Simulation summary

Measurements on unstrained Cu2HgSnSe4 (stannite, I-42m) find a band gap of 0.17 eV (300 K, direct). We ran HISS on stannite Cu2HgSnSe4 (space group I-42m) (+1.5% uniaxial strain along [110]) and found that its computed band gap is 0.77 eV.

In experiments on Lu2O3 (Ia-3) at ambient pressure, the band gap is 5.5 eV (optical edge). When trigonal lutetium(III) oxide (space group P3̄m1) (at 8 GPa) is calculated with PBEsol+SOC, the computed band gap is 3.93 eV.

We ran TASK on monoclinic RuPSe (space group P2₁/c) (+2.25% biaxial strain in the (001) plane, other dimensions held) and found that its computed band gap is 0.43 eV.

When orthorhombic Fr₂Cs₆Te₃Se (space group Fmm2) is calculated with DD-RSH-CAM, the computed band gap is 3.45 eV.

We ran DD-r2SCANH on tetragonal K₂BeGeTe₄ (space group I4̄) and found that its computed band gap is 1.87 eV.

When B4PAsSb2 (space group Pmm2) (at 3 GPa) is calculated with GGA-PBEsol (remark: doubtful: the gap is so narrow that the bands may be crossed or inverted), the computed band gap is 0.09 eV.

We ran AM05+U on monoclinic Cu₂ZnY₂Se₅ (space group Cm) (on the lattice of Cu2ZnIn2Se5) and found that its computed band gap is 0.92 eV.

Measurements on unstrained Nb3Sn (A15, Pm-3n) find a band gap of 0 eV (a metal, no gap). When A15 Nb3Sn (space group Pm-3n) (+1% uniaxial strain along [111]) is calculated with HSE, the computed band gap is 0.00 eV.

We ran HISS on tetragonal Sr₄CuAu (space group P4/mmm) and found that its computed band gap is 0.00 eV.

We ran GGA-PBEsol on tetragonal Sc₂GaAlN₄ (space group P4/mmm) (at 7.5 GPa) and found that its computed band gap is 0.57 eV.

We ran HSE on tetragonal Ti₆Nb₄CoPd (space group I4/mmm) (+1.5% biaxial strain in the (110) plane) and found that its computed band gap is 0.00 eV.

We ran HSE on rock-salt scandium monoselenide (-1% biaxial strain in the (001) plane) and found that its computed band gap is 0.00 eV.

Measurements on SiSe2 (phase not stated) at ambient pressure find a band gap of 2.4 eV. We ran QSGW on orthorhombic silicon(IV) selenide (space group Ibam) (at 2 GPa) and found that its computed band gap is 3.23 eV.

When rhombohedral Ti₂CoAl₃ (space group R3̄m) (at 2 GPa) is calculated with HSE, the computed band gap is 0.00 eV.

We ran HISS+SOC on orthorhombic IrPdGeSi (space group Pmn2₁) and found that its computed band gap is 0.00 eV.

When MgMnC2O6 (space group R-3) (-1% biaxial strain in the (10-10) plane) is calculated with M08-SO, the computed band gap is 9.17 eV.